{"compound": "HfTa2C3", "space_group": "P-3m1", "system": "(10-10) surface, 11.0 Å film", "method": "DFT (PBEsol)", "mean distance to the nearest neighbour [Å]": 2.111, "distance between the film's outermost nuclei [Å]": 9.763, "shortest distance between two atoms [Å]": 1.991}
{"compound": "fcc Li", "method": "DFT (PBEsol)", "density of states within about 0.2 eV of the Fermi level [states/eV per atom]": 0.498, "mean Fermi velocity [10⁵ m/s]": 7.945}
{"compound": "ordered Hf0.25Zr0.5Ti0.25Si", "space_group": "Pm", "method": "DFT-LDA", "density of states within about 0.4 eV of the Fermi level [states/eV per atom]": 0.358}
{"compound": "MnFe6 (001) surface", "space_group": "C2/m", "system": "14.4 Å film", "method": "DFT (PBEsol)", "remark": "doubtful", "density of states within about 0.2 eV of the Fermi level [states/eV per atom]": 1.869}
{"compound": "YAl2Ge2", "space_group": "P-3m1", "method": "DFT (PBEsol)", "lattice constant a [Å]": 4.249, "lattice constant c [Å]": 6.533, "observed": "a = 4.205, c = 6.699 Å (diffraction)"}
{"compound": "ThOs2Si2", "space_group": "I4/mmm", "method": "r2SCAN+SOC", "density of states within about 0.2 eV of the Fermi level [states/eV per atom]": 0.474}
{"compound": "ordered In0.25Ga0.75P", "space_group": "R3m", "system": "neutral point defect Vac_Ga (site 3 of 3), 32-atom cell", "method": "DFT (PBE)", "mean outward shift of the defect site's first shell of neighbours [Å]": -0.056, "largest shift of a host atom [Å]": 0.091}
{"compound": "cuprite Cu2O (111) surface", "system": "7.3 Å film", "method": "vdW-DF-C09", "ionization potential [eV]": 5.06, "observed": "ionisation energy 5.54 eV (cuprite, simple cubic, (111) face, 300 K, photoemission with 6 eV laser light)"}